First-principles data

crystal & symmetry & case & theory & remark & result & measured \\
\hline
tantalum technetium rhodium arsenide (Ta$_{2}$TcRhAs$_{2}$) & P2$_{1}$/m, #11 & (11$\bar{1}$) surface & PET-MAD, on structures that it relaxed and DFT didn't & on (11−1), nearest to Ta and Tc & energy of N2's fragments side by side by a learned potential, which relaxed the structures -0.86 eV & - \\
Nb-Al-Sn compound Nb$_{5}$AlSn$_{3}$ & P6$_{3}$/mcm, #193 & - & r2SCAN & - & magnetic moment 0.00 μB/atom & - \\
HfO2: monoclinic HfO2 with 4 O added, structure 8c8a4b & - & - & r2SCAN & - & energy from the start -0.81 eV & - \\
orthorhombic Bi$_{2}$SiO$_{5}$ & Cmc2$_{1}$, #36 & - & HSE06 & - & calculated band gap 4.02 eV & - \\
Y$_{2}$O$_{2}$BrCl & P4mm, #99 & - & HSE06+D3 & - & calculated band gap 6.07 eV & - \\
RhAuZn2 & P4/mmm & (100) surface & RPBE & - & adsorption energy of C by RPBE 2.10 eV; adsorption energy of CH3 by RPBE 0.92 eV; adsorption energy of C less that of CH3 by RPBE 1.18 eV & - \\
In$_{2}$AsP deformed to +0.6% strain & - & - & golden rule on k·p from HSE with spin-orbit coupling, exact exchange interpolated by composition & - & radiative coefficient B 0.534 10⁻¹⁰ cm³/s & - \\
uranium nickel arsenide (UNi$_{2}$As$_{2}$) & P4/nmm, #129 & - & r2SCAN & - & formation energy -0.68 eV/atom & - \\
GdOCl & Pmmn & - & r2SCAN+rVV10 & - & calculated least direct gap 4.73 eV & - \\
barium nickel silicide (BaNiSi$_{2}$) & Cmcm, #63 & - & r2SCAN & - & volume 20.4 Å³/atom & - \\
rocksalt ThC & Fm$\bar{3}$m, #225 & (100) surface & r2SCAN & - & work function 2.86 eV & - \\
Li$_{2}$CdGeSe$_{4}$ & I$\bar{4}$, #82 & - & HSE06 & - & calculated band gap 2.84 eV & Li2CdGeSe4 (Pna21): band gap 2.5 eV (powder, diffuse reflectance) \\
Y10Mg11In12O44 & P-1 & - & r2SCAN & - & density 5.19 g/cm³; energy above competing phases 51 meV/atom; cohesive energy 5.55 eV/atom & - \\
Ba-La-In compound BaLa$_{5}$In$_{2}$ & P4/mmm, #123 & - & r2SCAN+rVV10 & - & largest atomic moment 0.19 μB; magnetisation 0.03 T; size of the spin polarisation at Fermi level 1 %; lead of parallel spins over the best other order 7 meV per magnetic atom & - \\
cesium platinum telluride (Cs$_{5}$PtTe) & R3m, #160 & - & rev-vdW-DF2 & - & density 4.08 g/cm³; states at Fermi level 0.294 per eV per atom & - \\
lanthanum platinum phosphide (LaPtP) & I4$_{1}$md, #109 & (101) surface & r2SCAN+rVV10 & - & surface energy 1.54 J/m2 & - \\
potassium yttrium copper sulfide (KY$_{2}$CuS$_{4}$) & Cmcm, #63 & (001) surface & r2SCAN+rVV10 & - & surface energy 0.69 J/m2 & - \\
indium niobium sulfide (InNbS$_{2}$) & P$\bar{6}$m2, #187 & - & PBE & - & formation energy -0.91 eV/atom & - \\
WS$_{2}$ containing 10^17 P atoms/cm³, grown at 900 °C and anion richness 0 (0 = anion-poor, 1 = anion-rich) & - & - & r2SCAN & an upper limit & log10 of the compensating charge per cm³ 12 & - \\
doped GaAs layer (d = 1 µm, N = 2·10¹⁵ cm⁻³) & - & - & PBE bands matched to HSE06, with golden-rule ionisation and PBE phonon scattering in an energy-diffusion equation & - & field at which holes ionise 10⁴ times per cm 0.296 MV/cm & - \\
wurtzite BP & - & - & r2SCAN & - & density 2.97 g/cm³; energy above competing phases 14 meV/atom; cohesive energy 5.26 eV/atom & BP (F-43m): cohesive energy 5.04 eV per atom (heats of formation); BP (sphalerite, F-43m): density 2.97 g/cm³ (theoretical (X-ray) density) \\
silver copper iodide (AgCuI$_{2}$) & P$\bar{4}$m2, #115 & $\mathrm{H_{i}}$ defect & r2SCAN+rVV10, against HSE06's band edges & - & defect's donor level, below the conduction-band bottom 2.30 eV; interstitial hydrogen's acceptor level above the valence-band top 1.25 eV; defect's deepest level, from the nearer band edge 1.15 eV & - \\
GaN: GaN with 1 F, 1 N and 1 Si added, and 1 Ga removed, structure 7cd6f6 & - & - & PBEsol & - & energy from the start -0.99 eV & - \\
potassium platinum hydride (KPtH) & I4/mmm, #139 & (211) surface & r2SCAN+rVV10 & perhaps lowered by a distortion & surface energy 0.22 J/m2 & - \\